Simulation summary

We ran PBEsol on SrCaCo$_{2}$O$_{5}$ [Pmmm] (-2.4% biaxial strain in the (001) plane, other dimensions held) and found that its DOS near E$_{F}$ (about ±0.2 eV) is 0.627 states/eV per atom, its spin polarization near the Fermi level is -84.27 %, its largest atomic spin magnetic moment is 1.959 μB, its energy difference ΔE with respect to the unstrained lattice is 15.88 meV per atom and its mean in-plane stress (negative in compression) is -9.669 GPa.
When SnMgO2 [P4mm] is calculated with vdW-DF2, the cell volume per atom is 20 Å^3/atom.
When Ta$_{3}$VO$_{10}$ [Amm2] (+4.5% shear strain between [001] and [100]) is calculated with HSE03, the theoretical VBM–CBM gap is 3.1 eV.
When CsTlTiH$_{6}$ [P3m1] is calculated with PBEsol, the ρ$_{calc}$ is 4.917 g/cm³, the mean nearest-neighbor separation is 1.968 angstrom, the lattice parameter a is 5.405 angstrom, the cell length c is 5.221 angstrom and the mean first-shell distance at the H site is 1.785 angstrom.
We ran PBEsol on MoCo$_{3}$ [Pm$\bar{3}$m] and found that its cell volume per atom is 11 Å^3/atom. In the lab, MoCo3 (P63/mmc) shows a volume of 11.69 Å³/atom (diffraction).
When NaLaHf$_{2}$O$_{6}$ [Fm$\bar{3}$m] (at 12 GPa) is calculated with PBE, the lattice parameter a is 8.068 angstrom, the ρ$_{calc}$ is 7.778 g/cm³, the mean nearest-neighbor separation is 2.184 angstrom and the average nearest-neighbor distance at the 6-coordinate Hf site is 2.017 angstrom.
We ran HSEsol on RbVNiO$_{6}$ [Imma] and found that its net magnetic moment μ is 0.2 μ_B/atom.
When L12 Ni$_{3}$Pt [Pm$\bar{3}$m] is calculated with PBE, the c$_{12}$ is 164.9 GPa, the c$_{44}$ is 121.7 GPa, the largest atomic spin magnetic moment is 0.719 μB, the free-carrier plasma energy averaged over all directions is 6.399 eV, the direction-averaged ρλ is 4.984 10⁻¹⁶ Ω m² and the Hill-averaged Poisson ratio is 0.306.
When TaWCSi [R3m] is calculated with rSCAN, the DOS near E$_{F}$ (about ±0.2 eV) is 0.702 states/eV per atom and the average v$_{F}$ is 4.311 10⁵ m/s.
When NiAs-type ZrTe [P63/mmc] is calculated with optB86b-vdW, the cell volume per atom is 24 Å^3/atom. In experiments on it, the volume is 22.49 Å³/atom (diffraction).
When Bi$_{2}$SbTe$_{3}$ [P3m1] is calculated with optB86b-vdW (remark: doubtful: the gap is so narrow that the bands may be crossed or inverted), the theoretical VBM–CBM gap is 0.1 eV.
We ran r2SCAN on Ga4C [R-3m] and found that its cell volume per atom is 19 Å^3/atom.
When lead zirconium oxide [Amm2] (at 3 GPa) is calculated with HSE06, the theoretical minimum vertical band gap is 3.945 eV.
We ran PBEsol on an ultrathin sheet of carbon (remark: doubtful) and found that its vacuum work function is 4.3 eV.
When BAlP$_{2}$ [R3m] is calculated with HSE06@PBE, the theoretical VBM–CBM gap is 1.3 eV.
We ran PBEsol on an ultrathin sheet of SnSeTe (remark: doubtful) and found that its vacuum work function is 5.3 eV.